First-principles data

When Y2CoIr2Pd in C2/m is calculated with HSE06 (remark: not the ground state), the density of electronic states g(E) within roughly 0.2 eV on either side of the Fermi level is 0.367 states/eV per atom, the electron spin polarization in an energy window around EF is -14.31 % and the maximum local spin moment is 2.094 μB.

When RbGeCl3 in Cmcm is calculated with WC, the theoretical minimum vertical band gap is 2.541 eV. Experiment gives RbGeCl3 (P21/m) an optical gap of 3.9 eV (powder, UV-visible absorption edge).

We ran LAK on Hf4SnS3Se7 in P3m1 and found that its effective mass of electrons is 0.53 m0.

We ran LDA on trigonal Zn4S2SeTe in P3m1 (remark: doubtful: it includes the strain energy of another functional's geometry) and found that its formation energy is -0.7 eV per atom.

We ran HSE06 on trigonal Li2Ti7Nb6O30 in P3 (-1.5% uniaxial strain along [1-100]) and found that its cell parameter along the c axis is 23.33 angstrom, its D_calc is 4.381 g/cm³, its ⟨dNN⟩ is 1.858 angstrom, its shortest center-to-vertex distance in the Li coordination polyhedron is 1.904 angstrom, its longest Li bond length in the first coordination shell is 2.036 angstrom and its average lateral strain is 0.407 %.

When Zr2VS2Se4 in P3m1 is calculated with HSE03, the magnetization M is 0.1 μ_B/atom.

We ran PBEsol on 4H-zinc sulphide in P6_3mc and found that its static dielectric constant κ is 9. Measurements on ZnS (F-43m) find a static permittivity of 8.9 (300 K, oscillator fit to infrared reflectivity).

We ran PBEsol on tetragonal YZrN2 in P4/mmm and found that its Debye characteristic temperature from elastic data is 677.5 K.

We ran PET-OMAD-S (machine-learned potential) on hexagonal La2PtAs2 in P6_3/mmc (-1.5% biaxial strain in the (0001) plane) and found that its energy relative to the unstrained structure is 4.633 meV atom⁻¹ and its mean in-plane stress (negative in compression) is -2.144 GPa.

When monoclinic CoRu5Sn6 in C2/m is calculated with r2SCAN+rVV10, the formation energy is -0.1 eV per atom.

When cubic plutonium monoselenide in Pm-3m is calculated with PBEsol, the formation energy is -1.5 eV per atom.

When orthorhombic CuPtNi2Al2 in Amm2 is calculated with PBEsol, the min. optical phonon freq. at Γ (imag. as negative) is 117.8 cm-1.

We ran r2SCAN on cubic VCo3 in Pm-3m (+2.4% biaxial strain in the (001) plane) and found that its density of electronic states g(E) within roughly 0.2 eV on either side of the Fermi level is 0.726 states/eV per atom, its mean carrier speed at the Fermi energy is 2.880 10⁵ m/s, its energy relative to the unstrained structure is 15.79 meV atom⁻¹ and its mean in-plane stress (negative in compression) is 9.582 GPa.

When AgCu2Al4 in R-3m is calculated with OFR2, the density of electronic states g(E) within roughly 0.2 eV on either side of the Fermi level is 0.280 states/eV per atom.

We ran mBEEF on trigonal NaLiNb2Te4 in P-3m1 and found that its directionally averaged hole effective mass (harmonic mean) is 0.886 m0.

We ran rev-vdW-DF2 on triclinic WSeBr2I2 in P1 and found that its D_calc is 5.679 g/cm³, its ⟨dNN⟩ is 2.465 angstrom, its a-axis length is 6.578 angstrom, its lattice constant b is 7.085 angstrom, its cell parameter along the c axis is 10.18 angstrom and its average distance from the Se site to its 2 nearest neighbors is 2.845 angstrom.

When monoclinic Mn5Fe in Cm is calculated with MEAM (force field), the min. optical phonon freq. at Γ (imag. as negative) is 96.57 cm-1.

When tetragonal CuTi4Al5 in P4/mmm is calculated with PET-MAD-S 1.6 (machine-learned potential), the elastic modulus C44 is 110.2 GPa, the polycrystalline Poisson's ratio ν (Hill average) is 0.250, the speed of sound (longitudinal, polycrystalline) is 7.020 km/s, the vt (polycrystal) is 4.053 km/s and the Debye characteristic temperature from elastic data is 538.5 K.

We ran OFR2 on cubic Hf3NbAl12 in Im-3m (on the lattice of Ti3NbAl12) and found that its spectral reflectance at 589 nm is 49.86 %, its real part of the complex refractive index at 589 nm is 2.473, its extinction coefficient at 589 nm is 2.769, its real part of the complex refractive index at 193 nm is 1.223 and its extinction coefficient at 193 nm is 2.902.

We ran PET-OMat-S (machine-learned potential) on CuAlSeTe in R3m and found that its formation energy is -0.4 eV per atom.

We ran LDA on MgAuSb in F-43m (+2% biaxial strain in the (001) plane) (remark: without LO-TO splitting) and found that its ω_max(Γ) is 213 cm-1.

When CFN in Imm2 (at 2 GPa) is calculated with LDA, the cell volume per atom is 12 A^3/atom.

When tetragonal La2Au3Al4Ge in P-4m2 is calculated with LAK, the density of electronic states g(E) within roughly 0.2 eV on either side of the Fermi level is 0.350 states/eV per atom.

When cubic ZrRuCoGe in F-43m is calculated with LDA, the magnetization M is 0.2 μ_B/atom.

We ran r2SCAN-L on tetragonal NpRh2Ge2 in I4/mmm and found that its density of electronic states g(E) within roughly 0.2 eV on either side of the Fermi level is 0.684 states/eV per atom, its electron spin polarization in an energy window around EF is 33.14 % and its maximum local spin moment is 3.835 μB.

We ran rev-vdW-DF2 on COS in R3m (at 3 GPa) (remark: without LO-TO splitting) and found that its ω_max(Γ) is 1993 cm-1. When COS (R3m) is measured, the highest zone-centre phonon is 2004 cm⁻¹ (film, 65 K, infrared transmission at normal incidence).

We ran LDA on trigonal Sc3As2Se in P-3m1 (on the lattice of Sc3As2S) and found that its density of electronic states g(E) within roughly 0.2 eV on either side of the Fermi level is 0.287 states/eV per atom.

We ran SevenNet-l3i5 (machine-learned potential) on Ce2O2S in P-3m1 (+1% biaxial strain in the (0001) plane) and found that its energy relative to the unstrained structure is 1.809 meV atom⁻¹ and its mean in-plane stress (negative in compression) is 1.543 GPa.

We ran PBEsol on hexagonal La5As3 in P6_3/mcm and found that its formation energy is -1.1 eV per atom.

We ran rVV10 on trigonal C6H16ClN in P31c (at 2 GPa) and found that its min. optical phonon freq. at Γ (imag. as negative) is 57.13 cm-1.

When Pd3InSnBi in R3 is calculated with PET-OMAD-S (machine-learned potential), the min. optical phonon freq. at Γ (imag. as negative) is 47.07 cm-1.

We ran r2SCAN on orthorhombic WAlO4 in Cmmm (+1.5% biaxial strain in the (001) plane) and found that its a-axis length is 6.428 angstrom, its lattice constant b is 6.735 angstrom, its cell parameter along the c axis is 2.802 angstrom, its D_calc is 7.525 g/cm³, its ⟨dNN⟩ is 1.915 angstrom and its shortest center-to-vertex distance in the W coordination polyhedron is 1.926 angstrom. In experiments on unstrained WAlO4 (C2/m), the density is 7.69 g/cm³ (single crystal).